DFT results

[DFT-PBEsol] rhombohedral antimony [R3̄m, no. 166], ε_biax = +2.4% in the (0001) plane: average volume per atom = 30.5 A^3/atom; vs experiment: unstrained Sb (R-3m): volume 29.96 Å³/atom (4 K, diffraction)
[DFT-PBEsol] In6P3As2Sb [P3m1], -1.5% biaxial strain in the (0001) plane: average volume per atom = 27.2 A^3/atom
[MACE-MPA-0 (machine-learned potential)] SiGe [R3̄m, no. 166], ε_biax = +0.75% in the (0001) plane: average volume per atom = 21.9 A^3/atom
[PET-MAD-S 1.6 (machine-learned potential)] K2SnCl6 [Fm-3m], +1.2% uniaxial strain along [110]: average volume per atom = 28.0 A^3/atom; vs experiment: unstrained K2SnCl6 (Fm-3m): volume 27.64 Å³/atom (diffraction)
[PET-MAD-S 1.6 (machine-learned potential)] YNi₂P₂ [I4/mmm, no. 139]: average volume per atom = 14.0 A^3/atom
[PET-OMat-S (machine-learned potential)] B2 NiMn, at 10 GPa: average volume per atom = 11.9 A^3/atom; vs experiment: NiMn (P4/mmm) at ambient pressure: volume 11.89 Å³/atom (diffraction)
[WC] GaAlN₂ [P4/mmm, no. 123], ε_biax = -1.6% in the (001) plane: average volume per atom = 8.8 A^3/atom
[optB88-vdW] TaNb₄N₅ [C2/m, no. 12]: average volume per atom = 11.0 A^3/atom
[SevenNet-l3i5 (machine-learned potential)] Sr₃Zr₂HfO₉ [P4/mmm, no. 123]: average volume per atom = 14.6 A^3/atom
[SevenNet-l3i5 (machine-learned potential)] Co₂NiSi₆ [Immm, no. 71]: average volume per atom = 12.9 A^3/atom
[DFT-PBE] TaNbRu₅Ir [Pmm2, no. 25]: average volume per atom = 14.8 A^3/atom
[PET-MAD-S 1.6 (machine-learned potential)] beta-cesium chloride: average volume per atom = 42.7 A^3/atom; vs experiment: volume 43.24 Å³/atom (diffraction)
[DFT-PBEsol] NiV₂ [Fm3̄m, no. 225]: average volume per atom = 14.0 A^3/atom
[r2SCAN+D3(BJ)-ATM] WS₂ (tungsten disulfide) [P6₃/mmc, no. 194]: average volume per atom = 18.2 A^3/atom; vs experiment: volume 17.68 Å³/atom (diffraction)
[DFT-PBEsol] PbAlS₂F [P4/mmm, no. 123]: average volume per atom = 17.2 A^3/atom
[PET-MAD-S 1.6+D3(BJ) (machine-learned potential)] SiS₂ (silicon disulfide) [P4₂/nmc, no. 137]: average volume per atom = 20.7 A^3/atom; vs experiment: SiS2 (I-42d): volume 21.34 Å³/atom (diffraction)
[DFT-r2SCAN] SrCaPbTiO₆ [I4̄, no. 82], ε_biax = -1.5% in the (001) plane: average volume per atom = 12.6 A^3/atom
[PBE+D3(BJ)] Ba₂CdSnH₈ [P4mm, no. 99], ε_biax = -2% in the (001) plane: average volume per atom = 14.2 A^3/atom
[DFT-PBE] HoReFe₁₁ [Imm2, no. 44]: average volume per atom = 12.8 A^3/atom
[DFT-PBEsol] HfTaSi [Pnma, no. 62]: average volume per atom = 17.2 A^3/atom
[PBE+D3(BJ)] AuBi [P4/mmm, no. 123]: average volume per atom = 23.2 A^3/atom
[DFT-PBEsol] Ga3AlAs4 [Cm]: average volume per atom = 22.7 A^3/atom
[DFT (LDA)] zinc blende gallium arsenide: average volume per atom = 22.1 A^3/atom; vs experiment: volume 22.59 Å³/atom (diffraction)
[MACE-MPA-0 (machine-learned potential)] NiZnGa4 [C2/m], -0.75% biaxial strain in the (001) plane: average volume per atom = 16.8 A^3/atom